{"compound": "In2Ga3As3N2", "space_group": "C2", "method": "PET-MAD-S 1.6 (machine-learned potential)", "volume [Å³ per atom]": 19}
{"compound": "PdAg2", "space_group": "C2/m", "method": "DFT-PBEsol", "volume [Å³ per atom]": 16}
{"compound": "MoReS4", "space_group": "Cm", "method": "DFT (LDA)", "volume [Å³ per atom]": 17}
{"compound": "Ga6PAs2Sb3", "space_group": "Pm", "method": "DFT-PBE", "volume [Å³ per atom]": 26}
{"compound": "SiC", "space_group": "Cm", "experiment": "SiC (R3m): volume 10.34 Å³/atom (diffraction)", "method": "MACE-MPA-0 (machine-learned potential)", "volume [Å³ per atom]": 11}
{"compound": "LaAuO2", "space_group": "R-3m", "method": "PBEsol+D3", "volume [Å³ per atom]": 19}
{"compound": "AcH2", "space_group": "Fm-3m", "method": "DFT-PBEsol", "volume [Å³ per atom]": 17}
{"compound": "CaHfO2F2", "space_group": "R3m", "method": "DFT-PBE", "volume [Å³ per atom]": 12}
{"compound": "zinc-blende ZnSe", "space_group": "F-43m", "experiment": "volume 22.55 Å³/atom (diffraction)", "method": "DFT-PBEsol", "volume [Å³ per atom]": 22}
{"compound": "ordered In0.5Ga1.5NAs", "space_group": "Fmm2", "method": "PET-OMat-S (machine-learned potential)", "volume [Å³ per atom]": 18}
{"compound": "Hf3MoW2N6", "space_group": "P3", "method": "DFT-PBE", "volume [Å³ per atom]": 12}
{"compound": "pyrite-type RuTe2", "experiment": "volume 21.75 Å³/atom (diffraction)", "method": "SevenNet-0 (machine-learned potential)", "volume [Å³ per atom]": 23}
{"compound": "KMgNiO6I", "space_group": "P312", "method": "DFT-r2SCAN", "volume [Å³ per atom]": 15}
{"compound": "GaAlNAs", "space_group": "R3m", "method": "PET-OMat-S (machine-learned potential)", "volume [Å³ per atom]": 16}
{"compound": "AlIn2GaTeSe3", "space_group": "Cm", "method": "PBE+D3(BJ)", "volume [Å³ per atom]": 28}
{"compound": "rhombohedral Bi2Se3", "space_group": "R-3m", "experiment": "volume 28.38 Å³/atom (diffraction)", "method": "PET-OMAD-S+D3(BJ) (machine-learned potential)", "volume [Å³ per atom]": 27}
{"compound": "P2Te3", "space_group": "Pnma", "method": "DFT-PBE", "volume [Å³ per atom]": 28}
{"compound": "FeNiB2", "space_group": "Amm2", "method": "DFT-PBE", "volume [Å³ per atom]": 8}
{"compound": "Ag4BrCl3", "space_group": "Pm-3m", "method": "GFN1-xTB (tight binding)", "volume [Å³ per atom]": 23}
{"compound": "PbNCSCl", "space_group": "P2_1/m", "experiment": "PbNCSCl (Pnma): volume 20.74 Å³/atom (293 K, diffraction)", "method": "rev-vdW-DF2", "volume [Å³ per atom]": 21}
{"compound": "Ge2BiSb3Te8", "space_group": "Cm", "method": "rev-vdW-DF2", "volume [Å³ per atom]": 32}
{"compound": "Ti3MoN2", "space_group": "Imm2", "method": "DFT-PBEsol", "volume [Å³ per atom]": 12}
{"compound": "Na2LiSbO4", "space_group": "P-6m2", "method": "DFT-PBEsol", "volume [Å³ per atom]": 13}
{"compound": "K2Sn2AsSb", "space_group": "P3m1", "method": "DFT-PBE", "volume [Å³ per atom]": 35}